Simulation summary

| Formula | Symmetry | System | Theory | Remark | Result | measured |
|---|---|---|---|---|---|---|
| free-standing (010)-oriented film of polar orthorhombic HfO₂ (Pmn21, 6 cation layers thick) | - | Miller indices referred to a 3.4 × 5.1 × 3.8 Å cell, 2 H₂O adsorbed per 26 Å² surface cell on each side | r2SCAN on r2SCAN+rVV10 geometries | the same calculation in r2SCAN+rVV10 missed its lab check | surface energy (mean of both faces, relative to the crystal and free H2O at 0 K) 0.01 J/m²; energy change from the bare film (per H2O taken up, negative if favorable) -0.827 eV | - |
| CoSi₂(597) slab | - | CaF2 type, unreconstructed, vicinal of (111), intact Si-Co-Si terrace layer, lowest-energy edge (PBEsol, midpoint μ), min. CN = 5 at Si, ΔN_Si = +1 per period vs. bulk + terraces | RPBE on rescaled PBEsol geometries | not checked against measurements | surface energy (chemical potentials midway between the pure elements' limits) 1.53 J/m² | - |
| freestanding (110)-oriented nonpolar Pbcn Hf₀.₅Zr₀.₅O₂ thin film with a thickness of 4 cation layers | - | orientation given in the axes of a 5.0 × 5.7 × 5.2 Å cell, Hf planes alternating with Zr planes, 3 H₂O per surface, in-plane cell area 39 Å² | r2SCAN+rVV10 | this method missed its lab check; it may have no barrier to the lower form; only metastable | surface energy (mean of both faces, relative to the crystal and free H2O at 0 K) -0.27 J/m²; energy change from the bare film (per H2O taken up, negative if favorable) -1.646 eV | - |
| (001) slab in vacuum with 6 cation layers cleaved from bulk α-PbO₂-type TiO₂ (space group Pbcn) | - | 4.5 × 5.5 × 4.9 Å cell setting, 2×1 lateral supercell, uptake of 5 H₂O per 50 Å² of each surface | r2SCAN+rVV10 | this method missed its lab check | surface energy (mean of both faces, relative to the crystal and free H2O at 0 K) -0.48 J/m²; energy change from the bare film (per H2O taken up, negative if favorable) -1.263 eV | - |
| free-standing ZrO₂ slab (parent phase: antipolar orthorhombic Pbca, orientation: (001), cation layers: 6) | - | Miller indices referred to a 10.1 × 5.3 × 5.1 Å cell, 2 HF adsorbed per 53 Å² surface cell on each side | PBEsol on r2SCAN+rVV10 geometries | not checked against measurements | surface energy (mean of both faces, relative to the crystal and free HF at 0 K) 0.14 J/m²; energy relative to the bulk monoclinic (P21/c) phase and free HF at 0 K 79.3 meV per cation; energy of the crystal that it was cut from relative to the bulk monoclinic (P21/c) phase 41.0 meV per cation | - |
| Ti(112̄9) slab | P6₃/mmc, #194 | unreconstructed (0001) vicinal | r2SCAN+rVV10 on rescaled PBEsol geometries | not checked against measurements; run without spin, though a magnetic state lies lower | surface energy 2.49 J/m² | Ti (Im-3m): mean surface energy 1.69 J/m² (solid at melting point) |
| freestanding (111) film of cubic-phase CeO₂ (fluorite, space group Fm-3m) with a thickness of 5 cation layers | - | surface excess of 2 O per 51 Å² on each side, as peroxo species | r2SCAN on r2SCAN+rVV10 geometries | not checked against measurements | surface energy (mean of both faces, relative to the crystal and free O2 at 0 K) 1.09 J/m²; energy relative to the bulk cubic (fluorite, Fm-3m) phase and free O2 at 0 K 345.7 meV per cation; energy change from the bare film (per O added as a peroxide, taking up O2, negative if favorable) 0.387 eV; magnitude of the difference between its faces' vacuum levels 0.00 eV | - |
| W(901) slab | Im3̄m, #229 | unreconstructed (100) vicinal | r2SCAN+rVV10 on rescaled PBEsol geometries | not checked against measurements | surface energy 4.68 J/m² | W (bcc, Im-3m): mean surface energy 2.8 J/m² |
| Pt(501) slab | Fm3̄m, #225 | unreconstructed (100) vicinal | PBEsol | not checked against measurements | surface energy 2.30 J/m² | Pt (Fm-3m): mean surface energy 2.49 J/m² (by extrapolating the liquid's surface tension to 0 K) |
| unsupported (110) slab of rutile SnO₂ (space group P42/mnm) containing 4 cation layers | - | 2×1 cell, 1 × (3 O replaced by 2 N) on each face per 43 Å² cell | r2SCAN+rVV10 | not checked against measurements | surface energy (mean of both faces, relative to the crystal and free NH3 and H2O at 0 K) 2.89 J/m²; energy relative to the bulk rutile (P42/mnm) phase and free NH3 and H2O at 0 K 968.2 meV per cation; energy change from the bare film (per 3 O replaced by 2 N, taking up NH3 and giving off H2O, negative if favorable) 3.679 eV; magnitude of the difference between its faces' vacuum levels 0.00 eV; change in ionisation energy from the bare film (from the bulk band edge, mean of both faces) -0.53 eV | - |
| unsupported (101) slab of rutile GeO₂ (space group P42/mnm) containing 6 cation layers | - | 2×1 cell, 1 × (3 O replaced by 2 N) on each face per 46 Å² cell | PBEsol on r2SCAN+rVV10 geometries | not checked against measurements | surface energy (mean of both faces, relative to the crystal and free NH3 and H2O at 0 K) 2.16 J/m²; energy relative to the bulk rutile (P42/mnm) phase and free NH3 and H2O at 0 K 520.2 meV per cation; energy change from the bare film (per 3 O replaced by 2 N, taking up NH3 and giving off H2O, negative if favorable) 1.595 eV; magnitude of the difference between its faces' vacuum levels 0.00 eV | - |
| Rh | Fm-3m | (5 5 -1) surface, unreconstructed, vicinal to (110) | r2SCAN+rVV10 on rescaled PBEsol geometries | not checked against measurements; run without spin, though a magnetic state lies lower | surface energy 2.98 J/m² | - |